DFT results

trigonal Cd4Mg2S3Se3 (P-3m1)
functional: MACE-MPA-0 (machine-learned potential)
lowest zone-center optical phonon frequency (negative if imaginary): 33.60 1/cm

cubic thallium lead triiodide (Pm-3m), under 6 GPa pressure
functional: DFT-PBE
lattice constant a: 5.872 Å
mass density: 6.497 g cm⁻³
mean distance to the closest neighbouring atom: 3.179 Å
minimum first-shell coordination distance d_min of I: 2.936 Å
distance from I to its farthest first-shell neighbor: 2.936 Å
relative volume change: -20.43 %
experiment: TlPbI3 (perovskite-like) at ambient pressure: density 6.6 g/cm³

rhombohedral As3Cd4Na (R-3m)
functional: DFT (LDA)
DOS within ~0.2 eV of E_F: 0.043 states/eV per atom

Ge2In2S5, isolated sheet
functional: DFT-HSE06
theoretical lowest direct bandgap: 1.458 eV

W3Ge2Si4 (Fmm2)
functional: DFT-PBEsol
average volume per atom: 14 A^3/atom

NaCl-type aluminium arsenide
functional: CHGNet 0.3.0 (machine-learned potential)
average volume per atom: 19 A^3/atom
experiment: AlAs (F-43m): volume 22.67 Å³/atom (diffraction)

cubic perovskite lead(II) titanate, starting from the Pm-3m structure
functional: MACE-MPA-0+D3(BJ) (machine-learned potential)
formation enthalpy: -2.5 eV per atom
experiment: PbTiO3 (P4mm): formation enthalpy -1191 kJ/mol (single crystal, 298 K, Knudsen effusion mass spectrometry with DSC heat capacities)

rhombohedral Co2O18PbRe6 (R-3m)
functional: PBE+U
lattice constant a: 10.63 Å
c: 11.34 Å